Simulation summary

We ran GGA-PBE on the (11$\bar{2}$0) surface of trigonal IrCo$_2$ in P$\bar{3}$m1 (5.3 Å film) and found that its work function is 4.74 eV.
We ran DFT-LDA on a 2D sheet of graphite (carbon) in P6$_3$/mmc (3 layers) (remark: doubtful) and found that its work function is 4.64 eV. Experimentally, C (graphene monolayer, P63/mmc) has a work function of 4.4 eV (monolayer, UPS).
When a (100) slab of TaZrN (about 8 Å thick, with Nb for the outermost Zr) is calculated with GGA-PBE, the work function is 4.11 eV.
When the (001) surface of WMoSi4 in I41/amd (15.6 Å film) is calculated with GGA-PBE, the work function is 4.53 eV.
When a (111) slab of La$_3$In (about 9 Å thick) is calculated with GGA-PBE, the work function is 3.06 eV.
We ran GGA-PBE on a (10$\bar{1}$0) slab of Pd (palladium) (about 14 Å thick, with Rh for the outermost Pd) and found that its work function is 5.12 eV.
We ran GGA-PBE on the (110) surface of tetragonal WGeSi in P4/mmm (6.9 Å film) and found that its work function is 4.35 eV.
We ran LDA+SOC on a sheet of ZrTe2 in P-3m1 (1 layer) and found that its work function is 5.12 eV.
We ran DFT-LDA on the (10$\bar{1}$0) surface of hexagonal ZrMo$_2$N$_3$ in P6$_3$22 (13.0 Å film) and found that its work function is 3.51 eV.
When the (100) surface of monoclinic Ni$_2$Cu$_5$ in C2/m (12.4 Å film) is calculated with r2SCAN+rVV10, the work function is 4.63 eV.
When the (101) surface of CaCo2As2 in I4/mmm (11.0 Å film) is calculated with DFT-LDA (remark: doubtful), the work function is 4.80 eV.
When the (100) surface of orthorhombic Pd$_2$GeSi in Pmn2$_1$ (3.5 Å film) is calculated with GGA-PBE, the work function is 4.54 eV.
We ran GGA-PBE on the (100) surface of monoclinic Ti$_4$CN in C2/m (4.5 Å film) and found that its work function is 3.81 eV.
We ran GGA-PBE on the (110) surface of orthorhombic TiMoGe$_2$Si$_2$ in F222 (8.4 Å film) and found that its work function is 4.24 eV.
When the (001) surface of fcc cobalt (3.5 Å film) is calculated with vdW-DF-cx, the work function is 4.42 eV. In experiments on Co (fcc, Fm-3m), the work function is 5 eV.
When a (110) slab of AuMg (about 9 Å thick, with Ag for the outermost Au) is calculated with PBE+D3(BJ), the work function is 4.03 eV.
When the Ge$_\text{As}$ defect in a sheet of BAs (boron arsenide) (1 in 16) is calculated with HSE (remark: doubtful: the run may have ended in a false, metastable or unconverged electronic or spin state), the work function is 4.97 eV.
We ran revPBE on the (001) surface of C11b tungsten disilicide (11.7 Å film) and found that its work function is 4.37 eV. As measured, WSi2 (I4/mmm) has a work function of 4.7 eV (300 K).
We ran GGA-PBEsol on the (110) surface of monoclinic OsCoSb$_4$ in P2/m (8.5 Å film) and found that its work function is 4.57 eV.
We ran GGA-PBEsol on the (11$\bar{2}$0) surface of rhombohedral PdNiSi$_4$ in R$\bar{3}$m (3.9 Å film) and found that its work function is 4.49 eV.
When the (110) surface of rock-salt ZrN in Fm-3m (6.5 Å film) is calculated with optB88-vdW, the work function is 3.29 eV. Experiment gives ZrN (Fm-3m) a work function of 3.9 eV.
We ran r2SCAN+rVV10 on a 2D sheet of HfSn$_3$Te$_4$S$_4$ (remark: doubtful) and found that its work function is 5.48 eV.
When the (100) surface of Ni2GaSb in Pmn21 (7.3 Å film) is calculated with GGA-PBEsol, the work function is 4.59 eV.
When the (010) surface of TaNbWC3 in Imm2 (4.4 Å film) is calculated with GGA-PBE, the work function is 3.67 eV.
When a (110) slab of TaNi$_2$ (about 11 Å thick) is calculated with r²SCAN, the work function is 4.81 eV.
We ran WC on the (100) surface of tetragonal LaOs$_2$Si$_2$ in I4/mmm (4.2 Å film) and found that its work function is 3.85 eV.
When a 2D sheet of monoclinic Ta$_2$PdSe$_6$ in C2/m (1 layer) is calculated with vdW-DF-cx, the work function is 5.27 eV.
We ran GGA-PBEsol on the (11$\bar{2}$0) surface of rhombohedral AlCu in R$\bar{3}$m (5.5 Å film) and found that its work function is 4.06 eV.
We ran r²SCAN on the (110) surface of tetragonal V$_2$CN in P4/mmm (6.2 Å film) and found that its work function is 3.96 eV.
When the (100) surface of monoclinic Hf$_4$PtCd in C2/m (17.3 Å film) is calculated with r²SCAN, the work function is 4.24 eV.
We ran GGA-PBE on a (11$\bar{2}$0) slab of PdAu (about 8 Å thick) and found that its work function is 4.89 eV.
When the (11$\bar{2}$0) surface of rhombohedral InAlBi$_2$ in R$\bar{3}$m (6.4 Å film) is calculated with GGA-PBE, the work function is 4.04 eV.